Calculated properties

formula; space group; functional; average volume per atom [Å3/atom]; lab value
In17PaMo2TcO36; P1; r²SCAN; 12.4; -
triclinic trizinc diborate (Zn3(BO3)2); P-1; r²SCAN; 9.9; Zn3(BO3)2 (Cc): volume = 11.16 Å³/atom (diffraction)
orthorhombic AgCuRbS4V; Ama2; r²SCAN; 24.9; -
monoclinic Li47NO23Tc; Pm; r²SCAN; 8.0; -
TlInCl2; P4mm; r2SCAN+rVV10; 27.8; -
trigonal Ba2GeSe3; P3_1; r²SCAN; 34.2; -
Zr4SeS; P4mm; r²SCAN; 20.8; -
triclinic Mo14O76TeV14; P1; r2SCAN+rVV10; 13.6; -
monoclinic AgAl2PSSe; C2; HSE06; 22.1; -
trigonal Au2CMo2O2; P-3m1; r²SCAN; 13.0; -
Pr2OBr2; P-4m2; rev-vdW-DF2; 23.9; -
triclinic Mg12Se13Te13Tl2Zn12; P1; HSEsol; 27.7; -
W42Tc6Si11; P4mm; r²SCAN; 15.2; -
monoclinic BiCaO6SrTa; P2_1; r²SCAN; 14.0; -
cubic Al2IrMg; Fm-3m; r2SCAN+rVV10; 14.6; -
monoclinic InS2; C2/m; optB86b-vdW; 21.8; -
Li7Ag2As3; Cc; r2SCAN+rVV10; 14.9; -
RhSn; P6/mmm; r²SCAN; 19.4; RhSn (P213): volume = 16.90 Å³/atom (diffraction)
rhombohedral Li9N16Ta11; R-3m; r²SCAN; 9.6; -
tetragonal tetratantalum hafnium pentacarbide (HfTa4C5); I4/m; r²SCAN; 11.3; -
rhombohedral Al3C; R-3m; r²SCAN; 13.3; -
cubic Co2Nb; Fd-3m; LDA; 11.9; volume = 12.95 Å³/atom (diffraction)
rhombohedral BaGe2La9S8; R-3m; r²SCAN; 27.3; -
CuGa4As3S2; I-4m2; r²SCAN; 21.1; -
NaCl-type barium monotelluride; -; r2SCAN+rVV10; 43.3; volume = 42.62 Å³/atom (diffraction)
Lu16Zr15O51(PO4)N; Pm; r²SCAN; 15.6; -
monoclinic Al2Cu2STe3; C2; r2SCAN+rVV10; 24.5; -
trigonal C6Ga3Hf10PbSn; P3m1; PBEsol; 16.1; -
orthorhombic HfIr; Cmcm; r²SCAN; 17.8; -
orthorhombic AgCsTe3Th; Cmcm; r²SCAN; 38.2; -
Mg2HfTi2CN4; R3m; PBEsol; 10.3; -
orthorhombic CaSe5Sn2; Cmcm; r2SCAN+rVV10; 25.4; -